HSE06+BSE gives tetragonal BaPbF$_2$Br$_2$ (space group P4mm) a RI at 589 nm (incl. excitons) of 2.268.
HSE06+BSE predicts that HfGeO4 (space group Cmmm) (at 20 GPa) has a RI at 589 nm (incl. excitons) of 2.049.
HSE06+BSE predicts that Na3TeF (space group Pm-3m) has a RI at 589 nm (incl. excitons) of 2.393.
HSE06+BSE predicts that zincblende BP (space group F$\bar{4}$3m) (+4.5% [001]/[110] shear strain) has a RI at 589 nm (incl. excitons) of 3.227. In experiments on unstrained BP (F-43m), the refractive index is 3.26 (at 514.5 nm, 298 K, Brewster angle).
G0W0+BSE gives SrMgO2 (space group P4/nmm) a RI at 589 nm (incl. excitons) of 1.925.
HSE06+BSE predicts that monoclinic YK$_2$BiSeS$_3$ (space group Pm) (with the lattice vectors of YTl$_2$BiSeS$_3$) has a RI at 589 nm (incl. excitons) of 2.921.
HSE06+BSE gives monoclinic Y$_2$S$_3$ (space group C2/m) a RI at 589 nm (incl. excitons) of 2.687. When Y2S3 (P21/m) is measured, the refractive index is 2.61 (at 589 nm, only one index listed).
HSE06+BSE predicts that zincblende MgSe (space group F$\bar{4}$3m) has a RI at 589 nm (incl. excitons) of 2.393. When MgSe (rock salt, Fm-3m) is measured, the refractive index is 2.44 (at 589 nm).
HSE06+BSE predicts that B2NP (space group I-42d) has a RI at 589 nm (incl. excitons) of 2.752.
HSE06+BSE gives monoclinic RbNaMgO$_2$ (space group C2/c) (at 20 GPa) a RI at 589 nm (incl. excitons) of 1.831.
HSE06+BSE predicts that trigonal BaSr$_2$ZnSi$_2$O$_8$ (space group P$\bar{3}$m1) has a RI at 589 nm (incl. excitons) of 1.907.
G0W0+BSE gives monoclinic TlGaO$_2$Cl$_2$ (space group C2/c) a RI at 589 nm (incl. excitons) of 2.214.
HSE06+BSE gives tetragonal AgAlSe$_2$ (space group P4$_2$/m) a RI at 589 nm (incl. excitons) of 2.421. In experiments on AgAlSe2 (chalcopyrite, I-42d), the refractive index is 2.47.
HSE06+BSE gives trigonal GaAl$_2$N$_3$ (space group P$\bar{3}$m1) (+3.6% [0001]/[1$\bar{1}$00] shear strain) a RI at 589 nm (incl. excitons) of 2.500. Measurements on GaAl2N3 (alloy, P63mc) find a refractive index of 2.211 (film, along c, prism coupling at 632.8 nm).
HSE06+BSE gives trigonal Al$_3$P$_2$As (space group P3m1) (under uniaxial strain of -0.75% in the [1$\bar{1}$00] direction) a RI at 589 nm (incl. excitons) of 3.211.
HSE06+BSE gives Lu2Ge2O7 (space group C2/m) (on the lattice of Sc2Ge2O7) a RI at 589 nm (incl. excitons) of 1.900.
G0W0+BSE predicts that rhombohedral ZnSiS$_3$ (space group R$\bar{3}$) has a RI at 589 nm (incl. excitons) of 2.787.
HSE06+BSE gives orthorhombic FrNa$_3$I$_4$ (space group Cmmm) a RI at 589 nm (incl. excitons) of 2.083.
HSE06+BSE predicts that trigonal InAl$_2$N$_3$ (space group P$\bar{3}$m1) (at 6 GPa) has a RI at 589 nm (incl. excitons) of 2.476.
G0W0+BSE gives rhombohedral InGaZnO$_4$ (space group R3m) (at 5 GPa) a RI at 589 nm (incl. excitons) of 2.000.
HSE06+BSE predicts that rhombohedral MgLu$_2$HfO$_6$ (space group R$\bar{3}$) (with the lattice vectors of MgLa$_2$HfO$_6$) has a RI at 589 nm (incl. excitons) of 2.086.
HSE06+BSE predicts that orthorhombic PbSnO$_3$ (space group Cmcm) has a RI at 589 nm (incl. excitons) of 2.511.
HSE06+BSE predicts that trigonal LaH$_2$I (space group P$\bar{3}$m1) (+3.6% [11$\bar{2}$0]/[0001] shear strain) has a RI at 589 nm (incl. excitons) of 2.563.
HSE06+BSE predicts that trigonal LaYO$_3$ (space group P3m1) (superlattice with 3/3 periodicity) has a RI at 589 nm (incl. excitons) of 2.142.